[r2SCAN+SOC] Cl5 F1 Ra1 Sn1 in Cm, No. 8: cell volume per atom = 27.2 A^3/atom
[hybrid DFT (HSE06)] HgIn2PbBr4 in C2/m: computed E_gap = 1.92 eV
[SevenNet-0+D3(BJ) (machine-learned potential)] titanite-type CaAlSiO₄F: cell volume per atom = 10.9 A^3/atom [expt.: volume = 10.75 Å³/atom (diffraction)]
[DFT-PBEsol] B2 Ba1 Ir1 Rh1 in I4̄m2, No. 119: ΔHf = -0.51 eV/atom
[PET-OMat-S (machine-learned potential)] Mo1 N2 Ti1 in P312, No. 149: modulus of rigidity (Hill average) = 181.9 GPa, Young's modulus E in the Hill approximation = 453.6 GPa, elastic tensor component C11 = 470.8 GPa, elastic tensor component C12 = 164.9 GPa, elastic tensor component C13 = 200.4 GPa, elastic tensor component C33 = 656.7 GPa
[DFT (LDA)] O6 Si1 Sr1 Te1 in P6̄c2, No. 188: average high-frequency dielectric constant = 3.341, directionally averaged long-wavelength refractive index = 1.828, linear birefringence (e-ray index minus o-ray index) = -0.145
[PBEsol+DMFT] Rb2CrF5 in P4/mmm, +4.5% biaxial strain in the (001) plane: largest screened d-shell local moment in the paramagnetic phase = 2.924 Bohr magnetons, largest instantaneous d-shell magnetic moment = 3.007 Bohr magnetons
[SevenNet-0+D3(BJ) (machine-learned potential)] As1 Cd1 N1 Th1 in R3̄m, No. 166: elastic tensor component C44 = 35.92 GPa, Poisson's ratio νH in the Hill approximation = 0.345, polycrystalline longitudinal sound velocity = 3.922 km s⁻¹, polycrystalline transverse sound velocity = 1.909 km s⁻¹, Debye temperature ΘD from the average sound velocity = 233.5 K
[revTPSS] Ba1 Sn2 Te3 in P3̄m1, No. 164: ΔHf = -0.80 eV/atom
[hybrid DFT (HSE06)] As2 In4 N1 P1 in R3m, No. 160: lowest zone-center optical phonon frequency (negative if imaginary) = 36.56 1/cm
[hybrid DFT (HSE06)] Al3Sc2Au2Zn in P-4m2: ΔHf = -0.51 eV/atom
[B3LYP] Cs1 Ge2 K1 Pd1 in P6̄m2, No. 187, +1% equibiaxial strain in (101̄0): cell volume per atom = 46.4 A^3/atom
[DD-r2SCANH+SOC] Hf2 S4 Se2 Ti1 in Cm, No. 8: computed direct band gap = 1.562 eV
[DFT (r2SCAN)] ordered Sn₀.₁₂₅Ge₀.₁₂₅Si₀.₇₅ in Pm, No. 6, under +2.25% shear between [100] and [001] (remark: without LO-TO splitting): maximum zone-center phonon frequency (no LO-TO splitting) = 498 1/cm
[DFT-PBEsol] Ag1 Si2 Y3 Zn3 in P6̄2m, No. 189: ΔHf = -0.63 eV/atom
[hybrid DFT (HSE06)] Pb2Cd2S3Se in R-3m, +1.2% shear strain between [1-100] and [0001]: computed E_gap = 1.18 eV
[DFT (r2SCAN)] Be2 Ge1 P4 Sn1 in I4̄, No. 82: effective mass of electrons = 0.35 m0
[BEEF-vdW] TiCoSi in P4/nmm, at 10 GPa (remark: without LO-TO splitting): maximum zone-center phonon frequency (no LO-TO splitting) = 449 1/cm
[r2SCAN+D3(BJ)] TiBr2 in R3m, on the lattice of TiCl2 (remark: without LO-TO splitting): maximum zone-center phonon frequency (no LO-TO splitting) = 367 1/cm
[DFT (r2SCAN)] Ga2 N2 Ta1 Ti3 in P3m1, No. 156: ΔHf = -1.19 eV/atom
[hybrid DFT (HSE06)] O2 Ru2 S4 Sr1 in C2, No. 5, +2% equibiaxial strain in (001): DOS within ~0.2 eV of EF = 0.161 states/eV per atom
[evGW0@r2SCAN] Ag1 O3 P1 in C2/m, No. 12, lattice fixed to that of AgAsO₃: computed E_gap = 2.42 eV
[DFT-PBEsol] Ir1 Ru3 Sr8 in Pm3̄m, No. 221: ΔHf = 0.43 eV/atom
[DFT (r2SCAN)] Ge2 O1 Sb2 in Cmc2₁, No. 36: ΔHf = -0.27 eV/atom